Task: estimate the DFT (LDA) result for TiMo₃ (space group Cmmm).
Answer: cell volume per atom 15.1 A^3/atom

When BAs (F-43m) is measured, the volume is 13.63 Å³/atom (diffraction).
Task: estimate the DFT (r2SCAN) result for cubic BAs (space group F-43m).
Answer: cell volume per atom 13.7 A^3/atom

Experimentally, unstrained SnO2 (P42/mnm) has a volume of 11.91 Å³/atom (diffraction).
Task: estimate the DFT-PBEsol result for rutile SnO2 (space group P42/mnm) (+3% biaxial strain in the (001) plane).
Answer: cell volume per atom 12.7 A^3/atom

Measurements on LiF (Fm-3m) at ambient pressure find a volume of 8.17 Å³/atom (diffraction).
Q: What does DFT (r2SCAN) give for rock-salt LiF (under 4.5 GPa pressure)?
A: The cell volume per atom is 7.5 A^3/atom.

As measured, CaMg2Sb2 (P-3m1) has a volume of 28.51 Å³/atom (diffraction).
Q: What does PBEsol+D3(BJ) give for CaMg₂Sb₂ (space group P3̄m1)?
A: The cell volume per atom is 26.4 A^3/atom.

Q: What does PET-OMat-S+D3(BJ) (machine-learned potential) give for GeSSe (space group P3m1) (-1.5% uniaxial strain along [0001])?
A: The cell volume per atom is 21.1 A^3/atom.

In experiments on unstrained La2O2Te (I4/mmm), the volume is 22.26 Å³/atom (diffraction).
Task: estimate the DFT-PBEsol result for La₂O₂Te (space group I4/mmm) (under biaxial strain of +4.5% in the (001) plane).
Answer: cell volume per atom 22.7 A^3/atom

Task: estimate the rev-vdW-DF2 result for AlBN₂ (space group Cm) (under biaxial strain of -0.5% in the (001) plane).
Answer: cell volume per atom 9.0 A^3/atom

Q: What does DFT (LDA) give for AlB2P2As (space group I-4m2) (+1.5% uniaxial strain along [001])?
A: The cell volume per atom is 14.7 A^3/atom.

Task: estimate the Stillinger-Weber (force field) result for ordered ZnS₀.₅Te₀.₅ (space group P3m1) (under biaxial strain of +1% in the (0001) plane).
Answer: cell volume per atom 24.5 A^3/atom

Q: What does DFT-PBEsol give for AuCu3-type YSn₃?
A: The cell volume per atom is 25.1 A^3/atom.

In the lab, CuBr (F-43m) at ambient pressure shows a volume of 23.09 Å³/atom (diffraction).
Task: estimate the DFT-PBEsol result for γ-CuBr (space group F4̄3m) (under 1 GPa pressure).
Answer: cell volume per atom 21.5 A^3/atom

Experiment gives BaS (Fm-3m) at ambient pressure a volume of 32.58 Å³/atom (diffraction).
Task: estimate the DFT-PBE result for rock-salt BaS (space group Fm-3m) (at 6 GPa).
Answer: cell volume per atom 29.7 A^3/atom

As measured, unstrained BP (F-43m) has a volume of 11.68 Å³/atom (diffraction).
Q: What does GFN1-xTB (tight binding) give for zinc-blende BP (under biaxial strain of -3% in the (111) plane)?
A: The cell volume per atom is 11.4 A^3/atom.

As measured, PbS (Fm-3m) has a volume of 26.15 Å³/atom (diffraction).
Q: What does DFT-PBEsol give for galena (PbS) (space group Fm-3m) (started as Pmmn)?
A: The cell volume per atom is 25.6 A^3/atom.

Task: estimate the CHGNet 0.3.0 (machine-learned potential) result for GaBNP (space group P3m1) (under biaxial strain of -3% in the (0001) plane).
Answer: cell volume per atom 12.0 A^3/atom